Simulation summary

LAK run on tetragonal BiOBr [P4/nmm] finished: lattice parameter a = 3.987 angstrom, c lattice constant = 8.526 angstrom; vs observed: a = 3.93 Å (tP6)
r²SCANh run on Mn3Sn [P63/mmc] finished: lattice parameter a = 5.880 angstrom, c lattice constant = 4.743 angstrom; vs observed: a = 5.67, c = 4.53 Å (diffraction)
B3LYP run on t-Te (remark: it relaxed far from the starting structure) finished: lattice parameter a = 5.454 angstrom, c lattice constant = 5.743 angstrom; vs observed: a = 4.45, c = 5.92 Å (hexagonal)
rVV10 run on ThCr2Si2-type LaPd2As2 finished: lattice parameter a = 4.402 angstrom, c lattice constant = 10.597 angstrom
r²SCAN+rVV10 run on monoclinic ZnAs2 finished: lattice parameter a = 9.239 angstrom, unit-cell edge length b = 7.650 angstrom, c lattice constant = 7.976 angstrom, unit cell parameter beta = 102.47 °; vs observed: a = 9.287, b = 7.691, c = 8.01 Å (X-ray diffraction, on the paper's own axes)
r²SCAN+D3 run on rhombohedral NaBO2 [R-3c, No. 167] finished: lattice parameter a = 11.819 angstrom, c lattice constant = 6.257 angstrom; vs observed: a = 11.93, c = 6.46 Å
r²SCAN+D4 run on γ-CuCl finished: lattice parameter a = 5.331 angstrom; vs observed: a = 5.416 Å (sphalerite, 298 K)
r²SCAN+rVV10 run on orthorhombic Cs3Cu2I5 [Pnma, No. 62] finished: lattice parameter a = 10.089 angstrom, unit-cell edge length b = 11.576 angstrom, c lattice constant = 14.145 angstrom; vs observed: a = 10.147, b = 11.675, c = 14.386 Å (diffraction, on the paper's own axes)
r²SCAN0 run on monoclinic NaH3Se2O6 [P21/c, No. 14] finished: lattice parameter a = 5.783 angstrom, unit-cell edge length b = 4.858 angstrom, c lattice constant = 11.497 angstrom, unit cell parameter beta = 118.16 °
revTPSS run on orthorhombic CaBi2 [Cmcm, No. 63] finished: lattice parameter a = 4.758 angstrom, unit-cell edge length b = 16.928 angstrom, c lattice constant = 4.521 angstrom; vs observed: a = 4.697, b = 17.069, c = 4.613 Å (diffraction, on the paper's own axes)
PBEsol run on CsCl-type LuIr finished: lattice parameter a = 3.315 angstrom; vs observed: a = 3.33 Å (CsCl type)
PBE+U run on monoclinic KYbW2O8 finished: lattice parameter a = 10.895 angstrom, unit-cell edge length b = 10.493 angstrom, c lattice constant = 7.555 angstrom, unit cell parameter beta = 131.23 °
B3LYP run on L12 ScRh3 finished: lattice parameter a = 3.940 angstrom; vs observed: a = 3.898 Å (diffraction)
rev-vdW-DF2 run on Nd3Ga3Ge2O10S3 [P-62c] finished: lattice parameter a = 10.080 angstrom, c lattice constant = 7.360 angstrom; vs observed: a = 10.016, c = 7.337 Å (hexagonal, single crystal)
HSE06+D3 run on orthorhombic RbPSe6 [Pca21, No. 29] finished: lattice parameter a = 11.597 angstrom, unit-cell edge length b = 6.727 angstrom, c lattice constant = 11.101 angstrom; vs observed: a = 11.776, b = 6.858, c = 11.46 Å (293 K, diffraction, on the paper's own axes)
LAK run on cubic perovskite KMnF3 finished: lattice parameter a = 4.192 angstrom; vs observed: a = 4.184 Å (293 K, diffraction)
r²SCAN+D4 run on orthorhombic RbTiO(AsO4) [Pna21, No. 33] finished: lattice parameter a = 13.236 angstrom, unit-cell edge length b = 6.680 angstrom, c lattice constant = 10.728 angstrom; vs observed: a = 13.26, b = 6.677, c = 10.766 Å (295 K, diffraction, on the paper's own axes)
SCAN run on monoclinic WO2 [P21/c, No. 14] finished: lattice parameter a = 5.542 angstrom, unit-cell edge length b = 4.900 angstrom, c lattice constant = 5.653 angstrom, unit cell parameter beta = 120.71 °; vs observed: a = 4.86, c = 2.77 Å (distorted rutile, rutile-type subcell of distorted form, on the paper's own axes)
r²SCAN run on antifluorite K2Se [Fm-3m] finished: lattice parameter a = 7.676 angstrom; vs observed: a = 7.692 Å (antifluorite)
RPBE run on orthorhombic HoFeO3 finished: lattice parameter a = 5.678 angstrom, unit-cell edge length b = 7.734 angstrom, c lattice constant = 5.314 angstrom; vs observed: a = 5.283, b = 5.591, c = 7.61 Å (orthorhombic GdFeO3-type perovskite, 300 K, Pbnm setting, powder XRD, on the paper's own axes)
optB86b-vdW run on monoclinic TaNi3 finished: lattice parameter a = 4.512 angstrom, unit-cell edge length b = 5.089 angstrom, c lattice constant = 8.588 angstrom, unit cell parameter beta = 100.80 °; vs observed: a = 4.532, b = 5.125, c = 8.632 Å (quoted cell, on the paper's own axes)
PBEsol run on AuCd-type MoPt finished: lattice parameter a = 4.455 angstrom, unit-cell edge length b = 2.719 angstrom, c lattice constant = 4.913 angstrom; vs observed: a = 4.475, b = 2.729, c = 4.914 Å (on the paper's own axes)
revPBE+D3 run on GdScS3 [Pnma] finished: lattice parameter a = 7.009 angstrom, unit-cell edge length b = 9.343 angstrom, c lattice constant = 6.258 angstrom; vs observed: a = 7.036, b = 9.457, c = 6.383 Å (diffraction, on the paper's own axes)
r²SCAN run on ferberite (FeWO4) [P2/c] finished: lattice parameter a = 4.692 angstrom, unit-cell edge length b = 5.690 angstrom, c lattice constant = 4.953 angstrom, unit cell parameter beta = 89.56 °; vs observed: a = 4.742, b = 5.716, c = 4.971 Å (single crystal, 300 K, single-crystal XRD, on the paper's own axes)
PBE run on Heusler Mn2VGa finished: lattice parameter a = 5.815 angstrom; vs observed: a = 5.905 Å (L21, 298 K)
PBE run on Sr2YTaO6 [P21/c] finished: lattice parameter a = 5.840 angstrom, unit-cell edge length b = 5.928 angstrom, c lattice constant = 10.132 angstrom, unit cell parameter beta = 124.99 °
vdW-DF-cx run on orthorhombic KH3Se2O6 [Pbcn, No. 60] finished: lattice parameter a = 16.038 angstrom, unit-cell edge length b = 6.199 angstrom, c lattice constant = 6.326 angstrom
PBE0 run on mohite (Cu2SnS3) finished: lattice parameter a = 6.674 angstrom, unit-cell edge length b = 11.574 angstrom, c lattice constant = 6.690 angstrom, unit cell parameter beta = 109.43 °; vs observed: a = 6.653, b = 11.537, c = 6.665 Å (single crystal, single-crystal X-ray diffraction, on the paper's own axes)
PBE+D3 run on monoclinic NbF5 [C2/m, No. 12] finished: lattice parameter a = 9.750 angstrom, unit-cell edge length b = 14.629 angstrom, c lattice constant = 5.210 angstrom, unit cell parameter beta = 95.79 °; vs observed: a = 9.486, b = 14.297, c = 4.989 Å (single crystal, 100 K, single-crystal XRD, on the paper's own axes)
PBE0 run on monoclinic KB3O5 [P21/c, No. 14] finished: lattice parameter a = 9.419 angstrom, unit-cell edge length b = 6.668 angstrom, c lattice constant = 21.167 angstrom, unit cell parameter beta = 94.03 °
RPBE run on chalcanthite (CuSO4·5H2O) (remark: it relaxed far from the starting structure) finished: lattice parameter a = 6.139 angstrom, unit-cell edge length b = 6.466 angstrom, c lattice constant = 12.475 angstrom, α = 87.80 °, unit cell parameter beta = 83.94 °, γ = 74.12 °; vs observed: a = 5.968, b = 6.096, c = 10.637 Å (single crystal, 100 K, single-crystal X-ray diffraction, on the paper's own axes)
revPBE run on CrB-type NbB [Cmcm, No. 63] finished: lattice parameter a = 3.315 angstrom, unit-cell edge length b = 8.787 angstrom, c lattice constant = 3.182 angstrom; vs observed: a = 3.298, b = 8.724, c = 3.166 Å (diffraction, on the paper's own axes)